Simulation summary

Measurements on BiFeO3 (R3c) find a = 5.58, c = 13.867 Å (rhombohedrally distorted perovskite, bulk, hexagonal axes) and a density of 8.38 g/cm³ (bulk). According to DFT (PBEsol), rhombohedral BiFeO3 [R3c] has a cell parameter a of 5.545 angstrom, a lattice constant c of 13.63 angstrom, a mass per unit volume of 8.586 g/cm^3, a mean nearest-neighbor separation of 2.011 angstrom, a shortest Bi–neighbor distance in the first coordination shell of 2.308 angstrom and a largest Bi–ligand distance in the first coordination shell of 2.439 angstrom.
At the DFT (PBEsol) level, B₂Te₅ [I4/m] shows a V/N of 25.4 Å³ per atom.
In experiments on TaNO (C2/m), a = 12.931, b = 3.874, c = 6.698 Å (powder X-ray diffraction, on the paper's own axes). At the DFT (PBEsol) level, gamma-TaNO (-1.5% axial strain in the [010] direction) shows a cell parameter a of 13.15 angstrom, a lattice parameter b of 3.808 angstrom, a lattice constant c of 6.717 angstrom, a mass per unit volume of 8.749 g/cm^3, a mean nearest-neighbor separation of 1.942 angstrom and a shortest Ta–neighbor distance in the first coordination shell of 1.910 angstrom.
At the DFT (PBEsol) level, ScInGa2O6 [P3m1] shows a calculated direct band gap of 1.956 eV.